First-principles data

HfTiSi4 (F222, no. 22) was studied in GGA-PBE, where its unit-cell parameter a equals 4.941 Å, its cell length b equals 8.471 Å, its lattice parameter c equals 8.752 Å, its crystallographic density D_x equals 6.142 g/cm3 and its average nearest-neighbor distance ⟨d_NN⟩ equals 2.594 Å.
Within LDA, CdSnSbBi (Pmm2) (-3% biaxial strain in the (100) plane, other dimensions held) is found to have a D(E) averaged from about 0.2 eV below to about 0.2 eV above E_F of 0.442 states/eV per atom and an average Fermi velocity of 7.244 10⁵ m/s.
In the lab, unstrained CdGa2Te4 (I-4) shows a volume of 31.32 Å³/atom (diffraction). defect chalcopyrite CdGa2Te4 (I-4) (+1.5% uniaxial strain along [001]) was studied in SevenNet-0 (machine-learned potential), where its V/N equals 34 Å³ per atom.
Zr2HfSiO8 (I-4, no. 82) was studied in MACE-MPA-0+D3(BJ) (machine-learned potential), where its modulus of rigidity (Hill average) equals 32.06 GPa, its Hill Young's modulus E_H equals 91.61 GPa, its elastic constant C11 equals 330.6 GPa, its elastic constant C12 equals 223.3 GPa, its elastic constant C13 equals 129.1 GPa and its elastic constant C33 equals 320.1 GPa.
Within PET-OMat-S (machine-learned potential), In5AlAs6 (Immm, no. 71) is found to have a V/N of 24 Å³ per atom.
RuCoNi (I4mm, no. 107) was studied in SCAN, where its D(E) averaged from about 0.2 eV below to about 0.2 eV above E_F equals 0.972 states/eV per atom, its average Fermi velocity equals 3.762 10⁵ m/s, its near-E_F spin polarization equals -3.62 % and its largest on-site spin moment equals 1.846 Bohr magnetons.
Al2PAs (Cm, no. 8) (+0.5% uniaxial deformation along [100]) was studied in GGA-PBEsol, where its unit-cell parameter a equals 13.13 Å, its cell length b equals 3.940 Å, its lattice parameter c equals 6.813 Å, its crystallographic density D_x equals 3.061 g/cm3, its average nearest-neighbor distance ⟨d_NN⟩ equals 2.393 Å and its shortest Al nearest-neighbour distance equals 2.370 Å.
Within GGA-PBE, NaFeMnO4 (Imma) (-0.75% uniaxial strain along [001]) is found to have a net magnetization of 0.3 μB per atom.
LiBeAs (P4/nmm, no. 129) (+2% [100] uniaxial strain, lateral dimensions fixed) was studied in LDA, where its average nearest-neighbor distance ⟨d_NN⟩ equals 2.396 Å, its shortest As nearest-neighbour distance equals 2.294 Å and its longest As bond length in the first coordination shell equals 2.323 Å.
Within PET-OMat-S (machine-learned potential), Ti2NbAl5 (Pmm2) (-3% biaxial strain in the (100) plane, other dimensions held) is found to have an E_strain of 25.41 meV atom⁻¹ and an average in-plane stress (σ_xx + σ_yy)/2 (tensile > 0) of -9.000 GPa.
Within PET-OMAD-S (machine-learned potential), Mg2Cd4ZnS7 (R-3m, no. 166) ((0001) in-plane biaxial strain of +2%) is found to have an E_strain of 6.311 meV atom⁻¹ and an average in-plane stress (σ_xx + σ_yy)/2 (tensile > 0) of 2.663 GPa.
HfZr4O10 (R-3m, no. 166) (external pressure of 9 GPa) was studied in SevenNet-l3i5 (machine-learned potential), where its V/N equals 11 Å³ per atom.
Pb7S4Se3 (R-3m, no. 166) (R-3m configuration, 43% heteroatomic pairs) was studied in AM05, where its computed electronic band gap equals 0.3 eV.
Within SCAN, HfZrO4 (Pc) (+1.6% biaxial strain in the (001) plane, other dimensions held) is found to have an electron effective mass of 2.19 m₀.
When InP (F-43m) is measured, the shear modulus is 33 GPa and the Young's modulus is 92 GPa (zincblende, single crystal, 300 K, any direction within (111) plane, derived from measured elastic constants, ultrasound velocity). zinc-blende InP (F-43m) was studied in SevenNet-l3i5 (machine-learned potential), where its modulus of rigidity (Hill average) equals 37.64 GPa, its Hill Young's modulus E_H equals 94.54 GPa and its ΔE relative to R-3m equals -110.1 meV atom⁻¹.
Within GGA-PBEsol, YGa3 (Pm-3m, no. 221) is found to have a Poisson's ratio from the Hill-averaged bulk and shear moduli of 0.255, a polycrystalline longitudinal elastic wave velocity v_l of 4.529 km/s, an aggregate shear-wave velocity V_S of 2.597 km/s and a Debye temperature derived from elastic moduli of 323.7 K.
Within PET-MAD-S 1.6 (machine-learned potential), Hf2Ta3C5 (C2/m, no. 12) (-3% uniaxial deformation along [010]) is found to have a V/N of 11 Å³ per atom.
Within GGA-PBEsol, TiMoCo4 (F-43m, no. 216) (+0.5% uniaxial deformation along [111]) is found to have a computed electronic band gap of 0.0 eV.
NaAg4Br5 (C2/m, no. 12) was studied in GGA-PBE, where its formation energy per atom equals -0.6 eV/atom.
Within EAM (force field), Fe3Pt2Ni3 (P4mm, no. 99) is found to have a V/N of 12 Å³ per atom.
Within LDA, anatase (titania) (-1% uniaxial deformation along [001]) is found to have an E_strain of 0.468 meV atom⁻¹ and an axial stress under uniaxial loading (tensile positive) of -1.123 GPa.
FeMnNi (I4mm, no. 107) was studied in GGA-PBE (remark: not the ground state), where its D(E) averaged from about 0.2 eV below to about 0.2 eV above E_F equals 1.405 states/eV per atom, its average Fermi velocity equals 2.284 10⁵ m/s, its near-E_F spin polarization equals 45.28 % and its largest on-site spin moment equals 2.236 Bohr magnetons.
Within GGA-PBEsol, Cu2InScO4 (P2/m, no. 10) (remark: without LO-TO splitting) is found to have a highest optical phonon frequency at Γ of 671 cm^-1.
Within GGA-PBE, a 2D form of Zr2Pt2S4Te3Se is found to have an E_vac − E_F of 4.6 eV.
In the lab, unstrained Li2Si (C2/m) shows a density of 1.364 g/cm³. Within GGA-PBEsol, Li2Si (R-3m) (-3% uniaxial strain along [0001]) is found to have a unit-cell parameter a of 4.348 Å, a lattice parameter c of 17.84 Å, a crystallographic density D_x of 1.432 g/cm3, an average nearest-neighbor distance ⟨d_NN⟩ of 2.467 Å, a shortest Li nearest-neighbour distance of 2.541 Å and a longest Li bond length in the first coordination shell of 3.104 Å.
RuCu2 (I4/mmm, no. 139) was studied in SevenNet-0 (machine-learned potential), where its V/N equals 13 Å³ per atom.
In the lab, unstrained Na2ZnSiO4 (Pc) shows a volume of 12.51 Å³/atom (diffraction). sodium zinc orthosilicate (Na2ZnSiO4) (Pc, no. 7) ((001) in-plane biaxial strain of -1.2%) was studied in GGA-PBE, where its V/N equals 13 Å³ per atom.
Within PET-OMat-S (machine-learned potential), Hf3VO8 (Pmmm, no. 47) is found to have a bulk elastic modulus of 258 GPa.
Within WC, La2CoCuSb4 (P-4m2, no. 115) ((001) in-plane biaxial strain of +1.5%) is found to have a D(E) averaged from about 0.2 eV below to about 0.2 eV above E_F of 0.668 states/eV per atom and a near-E_F spin polarization of -36.13 %.
PbGe (I-4m2, no. 119) was studied in PET-MAD-S 1.6 (machine-learned potential), where its V/N equals 26 Å³ per atom.
Experiment gives FeSi (cubic B20, P213) at ambient pressure a highest zone-centre phonon of 454 cm⁻¹ (single crystal, 4 K, far-infrared reflectivity). Within LDA, ε-iron monosilicide (P213, no. 198) (external pressure of 6 GPa) (remark: without LO-TO splitting) is found to have a highest optical phonon frequency at Γ of 506 cm^-1.
Within r2SCAN+rVV10, PtNi3Ge4 (Pm, no. 6) is found to have a V/N of 14 Å³ per atom.